In1 Mg1 O6 Si1 Y1 (R3, no. 146) was studied in r²SCAN, where its enthalpy of formation equals -2.9 eV per atom.

Within AM05, tetragonal PbTiO3 is found to have a theoretical direct gap Eg,dir of 2.162 eV.

Within GGA-PBEsol, Al2 As5 In4 P1 (P3m1, no. 156) is found to have a lowest zone-center optical phonon frequency (negative if imaginary) of 29.46 cm⁻¹, an isotropic average of the lattice thermal conductivity tensor at 300 K of 13.95 W/(m·K), a lattice thermal conductivity perpendicular to the c axis at 300 K of 16.17 W/(m·K) and a mean κ_lat of the monoisotopic crystal at T = 300 K of 13.97 W/(m·K).

Ti4MoAl3 (I4/mmm) was studied in OFR2, where its near-Fermi-level density of states (DOS, window half-width ≈ 0.2 eV) equals 0.824 states/eV per atom.

Ag8 Ba1 La2 Sr1 (Immm, no. 71) was studied in PET-MAD-S 1.6 (machine-learned potential), where its enthalpy of formation equals -0.3 eV per atom.

Within LDA, Fe2 O5 (C2/m, no. 12) (remark: not the ground state) is found to have a total magnetic moment per atom of 0.2 μ_B/atom.

Br4 I2 K2 Li1 Sc1 (I4/m, no. 87) ((110) in-plane biaxial strain of +0.75%) was studied in LDA, where its theoretical bandgap equals 2.7 eV.

Within GGA-PBEsol, Sc3NiAl5 (P-62m) (remark: without LO-TO splitting) is found to have a highest optical phonon frequency at Γ of 371 cm⁻¹.

O2 Sr1 (C2/c, no. 15) ((001) in-plane biaxial strain of -2.25%) was studied in AM05, where its theoretical bandgap equals 2.7 eV.

Within vdW-DF2, Ag3 Pt1 (Pm-3m, no. 221) (external pressure of 8 GPa) is found to have a lowest zone-center optical phonon frequency (negative if imaginary) of 107.9 cm⁻¹.

Al2 As1 In3 P4 (Imm2, no. 44) was studied in GGA-PBEsol (remark: doubtful), where its static dielectric constant equals 13.

Within LDA, Hf3 Pd2 Ta1 (P4mm, no. 99) (remark: doubtful: the result may owe much to the strain of another method's geometry) is found to have a near-Fermi-level density of states (DOS, window half-width ≈ 0.2 eV) of 0.599 states/eV per atom.

Measurements on AuIn2 (Fm-3m) find a volume of 22.91 Å³/atom (diffraction). Within HSE, AuIn2 (Fm-3m) is found to have a volume of 24 Å^3/atom.

Ga1 In3 S3 Se1 (Pm, no. 6) (-3% equibiaxial strain in (001), other strain components zero) was studied in r²SCAN, where its E(ε) − E(0) equals 9.395 meV/atom and its avg. in-plane stress (+ = tension) equals -2.195 GPa.

Within GGA-PBEsol, As1 Ca3 Ga1 O3 (P63/mmc, no. 194) (remark: without LO-TO splitting) is found to have a highest optical phonon frequency at Γ of 834 cm⁻¹.

Within HSE, Ga4 Mg4 N3 P1 (I4mm, no. 107) is found to have a theoretical bandgap of 0.0 eV.

Ca1 Mg1 O6 Pt2 (R3, no. 146) was studied in HSE, where its theoretical direct gap Eg,dir equals 2.514 eV.

Mg1 Pb4 S5 (Immm, no. 71) was studied in r²SCAN, where its average electron effective mass equals 0.24 m_e.

Within r²SCAN, Ga1 O1 P1 S3 (P1, no. 1) ([001] axis strained uniaxially by -1.2%) is found to have a lowest zone-center optical phonon frequency (negative if imaginary) of 95.95 cm⁻¹, a direction-averaged optical dielectric constant of 4.444 and a mean long-wavelength refractive index of 2.108.

Within GGA-PBEsol, Cd3 S1 Se3 Sn1 (R3m, no. 160) (external pressure of 1.5 GPa) is found to have a volume of 22 Å^3/atom.

Within GGA-PBEsol, Mn4 Nb1 Ti1 (F-43m, no. 216) (in the unit cell of HfTiMn4) is found to have a mean distance to the closest neighbouring atom of 2.527 Å and a ⟨d⟩ from the Nb site to its 16 NNs of 2.839 Å.

Ba1 Li2 P2 (I4/mmm, no. 139) was studied in vdW-DF-C09, where its volume equals 20 Å^3/atom.

Within HISS, O1 Ti1 (P-62m, no. 189) is found to have a theoretical bandgap of 0.0 eV.

Within AM05, Ge1 Pt1 (R-3m, no. 166) is found to have a near-Fermi-level density of states (DOS, window half-width ≈ 0.2 eV) of 0.347 states/eV per atom and a Fermi-surface average of vF of 10.11 10⁵ m/s.